{"formula": "Au2CTi2", "sg": "#164", "xc": "DFT-r2SCAN", "atomic volume [A^3/atom]": 14.7}
{"formula": "zinc-blende ZnS", "sg": "F-43m", "xc": "DFT-r2SCAN", "atomic volume [A^3/atom]": 19.6, "observed": "volume 19.09 Å³/atom (diffraction)"}
{"formula": "AcBeSi", "sg": "#109", "xc": "DFT-r2SCAN", "atomic volume [A^3/atom]": 22.4}
{"formula": "KTe2Y", "sg": "#166", "xc": "r2SCAN+rVV10", "atomic volume [A^3/atom]": 35.0}
{"formula": "S4SnSrZn", "sg": "#82", "xc": "DFT-r2SCAN", "atomic volume [A^3/atom]": 25.6}
{"formula": "cadmium(II) sulfate", "sg": "#141", "xc": "DFT-r2SCAN", "atomic volume [A^3/atom]": 12.1, "observed": "CdSO4 (Pmn21): volume 12.12 Å³/atom (diffraction)"}
{"formula": "Ba2CaH7Na", "sg": "#1", "xc": "DFT-r2SCAN", "atomic volume [A^3/atom]": 16.8}
{"formula": "ClHSc2", "sg": "#156", "xc": "BEEF-vdW", "atomic volume [A^3/atom]": 16.8}
{"formula": "NaPa4", "sg": "#129", "xc": "DFT-r2SCAN", "atomic volume [A^3/atom]": 27.3}
{"formula": "NpOSb", "sg": "#129", "xc": "DFT-r2SCAN", "atomic volume [A^3/atom]": 21.8}
{"formula": "Pd2Ga", "sg": "Pnma", "xc": "DFT-r2SCAN", "atomic volume [A^3/atom]": 14.6, "observed": "volume 14.43 Å³/atom (295 K, diffraction)"}
{"formula": "AcGeIr", "sg": "#129", "xc": "r2SCAN+rVV10", "atomic volume [A^3/atom]": 24.1}
{"formula": "GeTeZr", "sg": "#139", "xc": "DFT-r2SCAN", "atomic volume [A^3/atom]": 26.9, "observed": "GeTeZr (P4/nmm): volume 21.42 Å³/atom (diffraction)"}
{"formula": "CuLi2P", "sg": "#194", "xc": "DFT-r2SCAN", "atomic volume [A^3/atom]": 13.4, "observed": "volume 13.67 Å³/atom (150 K, diffraction)"}
{"formula": "BaPd5", "sg": "P6/mmm", "xc": "DFT-r2SCAN", "atomic volume [A^3/atom]": 19.3}
{"formula": "Cl4InTl", "sg": "#121", "xc": "r2SCAN+rVV10", "atomic volume [A^3/atom]": 32.1}
{"formula": "Cu4Sn4Th3", "sg": "#71", "xc": "DFT-r2SCAN", "atomic volume [A^3/atom]": 22.0}
{"formula": "ScSe3", "sg": "#11", "xc": "vdW-DF-cx", "atomic volume [A^3/atom]": 22.6}
{"formula": "As6K3Mo4W2", "sg": "#139", "xc": "DFT-r2SCAN", "atomic volume [A^3/atom]": 22.3}
{"formula": "Ge3SeTi2", "sg": "#63", "xc": "DFT-r2SCAN", "atomic volume [A^3/atom]": 16.6}
{"formula": "CuRh2", "sg": "#59", "xc": "DFT-PBEsol", "atomic volume [A^3/atom]": 12.9}
{"formula": "RbAlP2O6Cl2", "sg": "P-3m1", "xc": "DFT-r2SCAN", "atomic volume [A^3/atom]": 18.2}
{"formula": "Li2PtSi3", "sg": "Cmcm", "xc": "DFT-r2SCAN", "atomic volume [A^3/atom]": 14.7}
{"formula": "NdPt3Si", "sg": "#99", "xc": "DFT-r2SCAN", "atomic volume [A^3/atom]": 18.3}
{"formula": "BiLiRh", "sg": "#216", "xc": "r2SCAN+rVV10", "atomic volume [A^3/atom]": 19.8}
{"formula": "O5OsSr", "sg": "#14", "xc": "r2SCAN+rVV10", "atomic volume [A^3/atom]": 15.9}
{"formula": "Cl5Cs3ISc", "sg": "#11", "xc": "r2SCAN+rVV10", "atomic volume [A^3/atom]": 37.0}
{"formula": "Os", "sg": "P63/mmc", "case": "no spin", "xc": "DFT-r2SCAN", "atomic volume [A^3/atom]": 14.0, "observed": "Os (P63/mmc): volume 13.98 Å³/atom (diffraction)"}
{"formula": "antiperovskite CTb3Tl", "xc": "DFT-r2SCAN", "atomic volume [A^3/atom]": 23.9}
{"formula": "CsCu4O3Rb", "sg": "#12", "case": "NSP calculation", "xc": "r2SCAN+rVV10", "atomic volume [A^3/atom]": 20.7}
{"formula": "BiCdClO2", "sg": "#166", "xc": "r2SCAN+rVV10", "atomic volume [A^3/atom]": 19.9, "observed": "BiCdClO2 (P21/m): volume 18.65 Å³/atom (293 K, diffraction)"}
{"formula": "As2K2Pd", "sg": "#63", "xc": "DFT-r2SCAN", "atomic volume [A^3/atom]": 28.2}